Simulation summary

r2SCAN+rVV10 predicts that cubic Sc3SbO (Pm-3m, no. 221) has an E_form of -1.64 eV per atom.

r2SCAN+U+rVV10 predicts that triclinic Mn7Sb10O18Br8 (P-1, no. 2) has an E_form of -1.54 eV per atom.

HSE06 predicts that trigonal Sr5Nb4O15 (P-3m1, no. 164) has a calculated band-gap energy of 4.04 eV. When Sr5Nb4O15 (P-3c1) is measured, the band gap is 4.04 eV (powder, diffuse reflectance onset).

r2SCAN gives the (10-1) surface plane of monoclinic SrBiO3 a surface energy per unit area of 0.73 J/m2.

r2SCAN+rVV10 predicts that the (110) surface of Hf3Ni3Sb4 (I-43d) (no spin) has a surface energy per unit area of 1.60 J/m2.

r2SCAN predicts that rhombohedral Ti7V16SiO56 (R-3, no. 148) has a cell volume per atom of 15.1 Å³/atom.

PBEsol gives the (102) surface plane of orthorhombic heptachromium tricarbide (Pnma, no. 62) (NSP calculation) a surface energy per unit area of 3.40 J/m2.

r2SCAN+rVV10 predicts that orthorhombic Ta4MoS10 (Cmcm, no. 63) (remark: the magnetic order is undecided) has a maximum on-site magnetic moment of 0.33 μ_B, a magnetization of 0.00 T, an abs((N_↑ − N_↓)/(N_↑ + N_↓)) at E_F of 0.00 % and an energy advantage of parallel spin alignment over the best alternative arrangement of -1 meV per magnetic atom.

r2SCAN gives the (201) surface plane of tetragonal CaPt2AlSi (P4/nmm, no. 129) a surface energy per unit area of 1.15 J/m2.

r2SCAN predicts that the (11-22) surface plane of hexagonal lanthanum disilicide (P6/mmm, no. 191) has a vacuum work function of 3.55 eV.

r2SCANh predicts that monoclinic CaY2Te4 (P2/m, no. 10) has a calculated lowest direct bandgap of 1.44 eV, a calculated band gap with SOC of 1.15 eV, a density ρ of 4.96 g/cm3 and a ΔE vs. competing phases of 11 meV atom⁻¹.

r2SCAN, from the Fermi surface gives tetragonal FeAlSi (I4mm, no. 107) an average plasma frequency of 3.17 eV.

r2SCAN predicts that tetragonal CsNaSe (P4/nmm, no. 129) has a shear modulus of elasticity of 10 GPa and a Young's modulus of 25 GPa.

r2SCAN+rVV10 gives the (11-1) surface of Hg2Ge2As3P (C2) a surface energy per unit area of 0.65 J/m2.

r2SCAN predicts that LaSc2O4 (Cmcm) has an E_form of -3.59 eV per atom.

r2SCAN+rVV10 gives the (110) surface of K2HfSe3 (Cmc21) a surface energy per unit area of 0.34 J/m2.